First-principles data

crystal; space group; system; expt.; theory; result
Zn4P2BrCl; I-42m; -; -; r2SCAN+rVV10; K0 54 GPa
In4As3Te; I-42m; -; -; r2SCAN+rVV10; mean atomic volume 31.1 A^3/atom
Ra2SrTi2O7(001) surface; I4/mmm; -; -; r²SCAN; "semilocal IP 2.98 eV; electron affinity Eea calculated with a semilocal XC functional 0.65 eV"
Li2MnFeO4; Imma; -; -; r2SCAN+U; E_f -2.02 eV per atom
ZrSiS4; C2/m; -; -; r²SCAN; "density 2.82 g cm⁻³; formation energy ΔEcp relative to the most competing phases 60 meV atom⁻¹; crystal binding energy relative to isolated atoms 4.90 eV per atom"
Ba2PaSb3; C2/m; -; -; DD-r2SCANH with spin-orbit coupling; calculated electronic band gap 1.04 eV
Ca4Cu3Ga; Amm2; -; -; GGA-PBEsol; "density 3.71 g cm⁻³; N(EF) 0.55 per eV per atom"
Ba12H5F19(112) surface; P-42m; -; -; r²SCAN; surface energy γ 0.39 J/m^2
NaCuO; I4/mmm; -; -; r²SCAN; calculated electronic band gap 1.67 eV
beta′-MoO3; -; -; MoO3 (orthorhombic alpha-MoO3, Pnma): smallest direct gap = 3.2 eV (nanostructure, diffuse reflectance spectroscopy); HSE; calculated direct gap Eg^dir 2.83 eV
YBeAlO4; Pnma; -; -; HSE; calculated electronic band gap 6.59 eV
K2MgTe2; Ibam; substitutional sodium on the magnesium site; -; derived from HSE06, and from the study of a defect (r2SCAN, against HSE06's band edges, with one trapped carrier's self-interaction removed); impurity acceptor level depth, measured from the closest band edge 0.79 eV